DFT results

Experiment gives CaF2 (Fm-3m) a band gap of 12.2 eV.
Q: What does PBEsol0 give for α-CaF2?
A: The calculated band gap is 10.1 eV.

Task: estimate the HSE06 result for tetragonal Be2GeSiP4 [I-4, #82].
Answer: calculated band gap 1.6 eV

Q: What does GW (G0W0@r2SCAN) give for Ba3Ti2O7 [I4/mmm]?
A: The calculated band gap is 3.6 eV.

Task: estimate the TM result for cubic VRuFe4 [F-43m, #216] (in the TaRuFe4 lattice) (remark: doubtful).
Answer: calculated band gap 0.0 eV

Q: What does HSE06 give for orthorhombic Al3PAsSb [C2221, #20] (at 4.5 GPa)?
A: The calculated band gap is 1.8 eV.

Q: What does HSE06 give for AlBN2 [R3m] (at 3 GPa)?
A: The calculated band gap is 4.2 eV.

Q: What does GGA-PBEsol give for LiYPdPb [F-43m] (on the lattice of LiYPdSn)?
A: The calculated band gap is 0.4 eV.

Task: estimate the r2SCAN+D3(BJ) result for La4Pt4I3Br [Cm].
Answer: calculated band gap 1.3 eV

Q: What does DD-RSH-CAM give for monoclinic Ba2SbNbO6 [C2/m, #12]?
A: The calculated band gap is 2.6 eV.

Task: estimate the SCAN+rVV10 result for hexagonal KAlO2 [P63/mmc, #194].
Answer: calculated band gap 5.4 eV

Task: estimate the HSE06 result for cubic Cs2NaScH6 [Fm-3m, #225].
Answer: calculated band gap 4.2 eV

Task: estimate the mBJ result for trigonal In6N5As [P31m, #157].
Answer: calculated band gap 0.5 eV

When Ti0.625Mo0.375 (alloy, bcc, Im-3m) is measured, the band gap is 0 eV (a metal, no gap).
Task: estimate the r2SCAN+SOC result for orthorhombic Ti5Mo3 [Pmm2, #25].
Answer: calculated band gap 0.0 eV

Task: estimate the DSH result for triclinic SiGeS3Se [P1, #1].
Answer: calculated band gap 3.9 eV

Experimentally, CuScO2 (R-3m) has an optical gap of 3.88 eV (3-layer polytype, powder, UV-vis absorption spectra).
Q: What does HSE06 give for delafossite CuScO2 [R-3m, #166] (remark: doubtful: the cell isn't fully relaxed)?
A: The calculated band gap is 0.0 eV.

Task: estimate the HSE06 result for β-MoSi2 [P6222].
Answer: calculated band gap 0.5 eV